Simulation summary

According to r2SCAN+rVV10, Eu2PBr2 (P-3m1) has an E_f of -1.91 eV atom⁻¹.
According to r²SCAN, WHfN (P4/nmm) has an E_f of -1.21 eV atom⁻¹.
According to r2SCAN+U, Ag2AlCrO4 (P-3m1) has an E_f of -1.95 eV atom⁻¹.
At the r2SCAN+rVV10 level, MgLiRb2Cl5 (P4/mmm) shows an E_f of -2.22 eV atom⁻¹.
According to PBE+U, KVF6 (potassium hexafluorovanadate(V)) (R-3m) has an E_f of -3.07 eV atom⁻¹.
According to r2SCAN+U, Mn4NiNa2Cl13 (P-1) has an E_f of -1.54 eV atom⁻¹.
According to r²SCAN, Re3PS3 (P-1) has an E_f of -0.53 eV atom⁻¹.
Experiment gives NaClO4 (orthorhombic, Cmcm) a formation enthalpy of -92.18 kcal/mol, or -0.6662 eV/atom (298 K). According to r²SCAN, cubic NaClO4 (F-43m) has an E_f of -0.51 eV atom⁻¹.
According to r2SCAN+U, MnNaF4 (P21/c) has an E_f of -2.92 eV atom⁻¹.
According to r2SCAN+rVV10, TcLi2I6 (P-31m) has an E_f of -0.66 eV atom⁻¹.
At the r2SCAN+U level, TiNaF4 (Pbcn) shows an E_f of -3.50 eV atom⁻¹.
At the r2SCAN+rVV10 level, Bi2Au3NaRb2 (R-3m) shows an E_f of -0.36 eV atom⁻¹.
According to r2SCAN+U, Pb4Mn3AlO16B4 (P-1) has an E_f of -2.25 eV atom⁻¹.
According to PBE, Ti3Re3BeSi2 (P-62m) has an E_f of -0.60 eV atom⁻¹.
At the r²SCAN level, Cs3TmO3 (C2/m) shows an E_f of -2.15 eV atom⁻¹.
According to PBE, BaSrSm2Se4S (Cmc21) has an E_f of -2.01 eV atom⁻¹.
According to r²SCAN, ZnCsBrCl3 (P1) has an E_f of -1.48 eV atom⁻¹.
According to PBE, GaWV2B5 (P-6m2) has an E_f of -0.56 eV atom⁻¹.
According to r²SCAN, VCsTeO6 (Ima2) has an E_f of -1.89 eV atom⁻¹.
In the lab, TiCl3 (phase not stated) shows a formation enthalpy of -172.3 kcal/mol, or -1.868 eV/atom (298 K, reduction equilibria). According to PBE, TiCl3 (titanium(III) chloride) (P6322) has an E_f of -1.55 eV atom⁻¹.
In experiments on Ga2Ru (Fddd), the formation enthalpy is -123 kJ/mol (give or take 0.017, by direct synthesis calorimetry). At the r²SCAN level, Ga2Ru (I4/mmm) shows an E_f of -0.36 eV atom⁻¹.
According to HSE06, KSbO3 (potassium metaantimonate) (Fd-3m) has an E_f of -1.60 eV atom⁻¹.
At the r²SCAN level, K2V4F13 (I4/mmm) shows an E_f of -3.19 eV atom⁻¹.
At the r2SCAN+rVV10 level, Fr4TlIBr4 (Cmcm) shows an E_f of -1.73 eV atom⁻¹.